We ran r²SCAN+rVV10 on Tl2ThCl6 in I4/mmm and found that its E_f is -1.97 eV atom⁻¹.

When NbSn4 in No. 123 is calculated with DFT (r2SCAN), the E_f is 0.00 eV atom⁻¹.

We ran r²SCAN+U on CoRhF6 in P-1 and found that its maximum local magnetic moment is 2.71 Bohr magnetons, its Js is 0.48 T and its magnetic energy difference ΔE = E_other − EFM (lowest-energy other order) is 2.6 meV per magnetic atom.

We ran DFT (r2SCAN) on La(CN2)F in No. 63 and found that its density ρ is 4.95 g/cm^3, its ΔE vs. competing phases is -18 meV per atom and its cohesive energy is 6.30 eV atom⁻¹.

When Na2PtGa in P63/mmc is calculated with r²SCAN+rVV10, the calculated Eg is 0.00 eV.

When Ba2CuOsO6 in No. 139 is calculated with r²SCANh, the net magnetic moment μ is 0.00 μB/atom.

When Li2CaSiSe4 in No. 82 is calculated with r²SCAN+rVV10, the density ρ is 3.22 g/cm^3, the ΔE vs. competing phases is 100 meV per atom and the cohesive energy is 3.87 eV atom⁻¹.

We ran r²SCAN+U+rVV10 on K3Fe2Br2Cl7 in No. 5 and found that its density ρ is 2.90 g/cm^3.

When calcite-type titanium(III) borate in No. 167 is calculated with DFT (r2SCAN), the volume per atom is 9.3 Å³ per atom. Experiment gives TiBO3 (R-3c) a volume of 9.42 Å³/atom (diffraction).

We ran DFT (r2SCAN) on tetragonal LiYO2 in I41/amd and found that its density ρ is 4.16 g/cm^3, its ΔE vs. competing phases is 32 meV per atom and its cohesive energy is 5.99 eV atom⁻¹. In the lab, LiYO2 (phase not stated) shows a density of 4.12 g/cm³.

We ran r²SCAN+rVV10 on vacancy-ordered layered perovskite caesium bismuth bromide and found that its B0 is 16 GPa. In the lab, it shows a bulk modulus of 12.3 GPa (powder).

When Li4BeN2 in No. 166 is calculated with hybrid DFT (HSE06), the calculated direct band gap is 3.65 eV, the density ρ is 1.68 g/cm^3 and the ΔE vs. competing phases is -6 meV per atom.